## LiPbCl$_{3}$ (Cmcm)
HSE06 results
calculated smallest direct band-gap energy E$_{g}$,dir: 4.90 eV

## gadolinium scandium oxide (GdScO$_{3}$) (Pnma)
HSE06 results
calculated smallest direct band-gap energy E$_{g}$,dir: 6.19 eV

## NaYMgWO$_{6}$ (P2$_{1}$)
HSE06 results
calculated smallest direct band-gap energy E$_{g}$,dir: 5.13 eV

## cubic manganese hexafluorozirconate
HSE06 results
calculated smallest direct band-gap energy E$_{g}$,dir: 5.80 eV

## Ga$_{3}$AlN$_{4}$ (Pmn2$_{1}$)
HSE06 results
calculated smallest direct band-gap energy E$_{g}$,dir: 3.82 eV
experiment: Ga3AlN4 (alloy, P63mc): band gap 3.95 eV (film, 106 nm, 300 K, spectroscopic ellipsometry)

## AgCdInSe$_{3}$ (Cm)
HSE06 results
calculated smallest direct band-gap energy E$_{g}$,dir: 0.74 eV

## In$_{4}$Ge$_{3}$O$_{12}$ (P$\bar{1}$)
HSE06 results
calculated smallest direct band-gap energy E$_{g}$,dir: 2.71 eV

## Ba8As5H (I-4)
HSE06 results
calculated smallest direct band-gap energy E$_{g}$,dir: 1.90 eV

## CaFeOSe (Cmc21)
HSE06 results
calculated smallest direct band-gap energy E$_{g}$,dir: 3.10 eV
experiment: band gap 2.11 eV (polar orthorhombic layered polymorph (Cmc21), powder, diffuse reflectance UV-visible spectroscopy)

## Ge$_{2}$TeSe (R$\bar{3}$m)
HSE06 results
calculated smallest direct band-gap energy E$_{g}$,dir: 0.53 eV

## La3CuO6 (P2/m)
r2SCAN+U results
calculated smallest direct band-gap energy E$_{g}$,dir: 1.40 eV

## monoclinic MoO2 (P21/c)
r2SCAN0 results
calculated smallest direct band-gap energy E$_{g}$,dir: 1.75 eV
D$_{calc}$: 6.49 g/cm3
experiment: density 6.5 g/cm³ (monoclinic (distorted rutile))